Simulation summary

* Mo2Ga2C [P63/mmc], -1.6% uniaxial strain along [0001]: r2SCAN cell length a 3.068 Å, unit cell dimension c 17.69 Å, density 7.909 g/cc, average nearest-neighbor distance ⟨dNN⟩ 2.235 Å, minimum first-shell distance around C 2.113 Å, distance from C to its farthest first-shell neighbor 2.113 Å; vs lab value: unstrained Mo2Ga2C (P63/mmc): a = 3.031, c = 18.11 Å
* CaSn2Te3 [P-3m1], -2% biaxial strain in the (0001) plane: HSE06 cell length a 4.422 Å, unit cell dimension c 11.32 Å, density 5.721 g/cc, average nearest-neighbor distance ⟨dNN⟩ 3.171 Å, minimum first-shell distance around Sn 3.163 Å, distance from Sn to its farthest first-shell neighbor 3.181 Å
* Ag13In3 [#38], +2% uniaxial deformation along [100]: r2SCAN cell length a 8.571 Å, unit-cell edge length b 8.241 Å, unit cell dimension c 8.237 Å, density 9.972 g/cc, average nearest-neighbor distance ⟨dNN⟩ 2.875 Å, minimum first-shell distance around In 2.859 Å
* AcFeIO6 [#149]: r2SCAN cell length a 5.299 Å, unit cell dimension c 5.345 Å, density 6.462 g/cc, average nearest-neighbor distance ⟨dNN⟩ 2.027 Å
* F2MoOTl [#123], atomic ordering with P4/mmm symmetry: PBEsol cell length a 4.304 Å, unit cell dimension c 3.841 Å, density 8.269 g/cc, average nearest-neighbor distance ⟨dNN⟩ 2.206 Å
* Ni2SiO4 [Fd-3m], at 5 GPa: HSE06 cell length a 7.991 Å, density 5.452 g/cc, average nearest-neighbor distance ⟨dNN⟩ 1.761 Å, minimum first-shell distance around O 1.647 Å, distance from O to its farthest first-shell neighbor 1.647 Å, volume change -2.106 %; vs lab value: Ni2SiO4 (spinel, Fd-3m) at ambient pressure: a = 8.044 Å (single crystal, single-crystal X-ray diffraction), density = 5.351 g/cm³ (single crystal, 298 K)
* NiTe2 (nickel ditelluride) [#166]: r2SCAN+rVV10 cell length a 3.833 Å, unit cell dimension c 17.86 Å, density 6.882 g/cc, average nearest-neighbor distance ⟨dNN⟩ 2.567 Å, minimum distance from Ni to any other atom 2.567 Å; vs lab value: NiTe2 (hexagonal, P-3m1): density = 7.575 g/cm³ (300 K)
* As2GePb [#122], P = 1 GPa: r2SCAN cell length a 6.998 Å, unit cell dimension c 8.438 Å, density 6.906 g/cc, average nearest-neighbor distance ⟨dNN⟩ 2.566 Å, minimum first-shell distance around Ge 2.419 Å, distance from Ge to its farthest first-shell neighbor 2.419 Å